When Pt2Rh (space group I4/mmm) is calculated with optB88-vdW, the atomic volume is 15.2 A^3/atom.
When IrRh3In4 (space group Im-3m, #229) is calculated with TM, the atomic volume is 16.4 A^3/atom.
When Hg2Zn3S5 (space group R3m, #160) is calculated with PET-OMat-S (machine-learned potential), the atomic volume is 22.8 A^3/atom.
Measurements on unstrained K2S (Fm-3m) find a volume of 33.65 Å³/atom (diffraction). We ran WC on antifluorite potassium sulfide (ε_[111] = +2%, uniaxial) and found that its atomic volume is 33.0 A^3/atom.
When Na5AuO2Te (space group P4/mmm, #123) is calculated with DFT (PBEsol), the atomic volume is 21.3 A^3/atom.
When Sc2CoAg (space group P4/mmm) (at 1.5 GPa) is calculated with hybrid DFT (HSE06), the atomic volume is 18.1 A^3/atom.
We ran B3PW91 on chalcopyrite magnesium silicon arsenide and found that its atomic volume is 23.5 A^3/atom.
Experimentally, BeO (P63mc) at ambient pressure has a volume of 6.90 Å³/atom (diffraction). We ran PBEsol+D3 on wurtzite BeO (space group P63mc) (at 2 GPa) and found that its atomic volume is 6.8 A^3/atom.
We ran hybrid DFT (HSE06) on NbPt (space group P4/mmm) and found that its atomic volume is 16.0 A^3/atom.
We ran DFT (PBEsol) on SnGeO4 (space group I-4m2, #119) and found that its atomic volume is 12.2 A^3/atom.
We ran optB88-vdW on HfPtSSe3 (space group P3m1) and found that its atomic volume is 23.6 A^3/atom.
We ran SOGGA on Sr2CaTe3 (space group P-3m1, #164) and found that its atomic volume is 34.1 A^3/atom.
When ZrTi2Ni3Si3 (space group P3m1, #156) (+1.5% (0001) biaxial strain) is calculated with DFT-LDA, the atomic volume is 14.6 A^3/atom.
As measured, ZnCl2 (P21/c) has a volume of 25.33 Å³/atom (diffraction). We ran PET-OMat-S (machine-learned potential) on ZnCl2 (space group I-42d) (remark: doubtful: it relaxed to a cell whose proportions differ from the given one's by over 8%) and found that its atomic volume is 29.0 A^3/atom.
We ran DFT (r2SCAN) on Ba2LaPt3Sn3 (space group R32) and found that its atomic volume is 28.0 A^3/atom.
We ran DFT (r2SCAN) on CdHg2ZnTe3S (space group Cm, #8) and found that its atomic volume is 31.1 A^3/atom.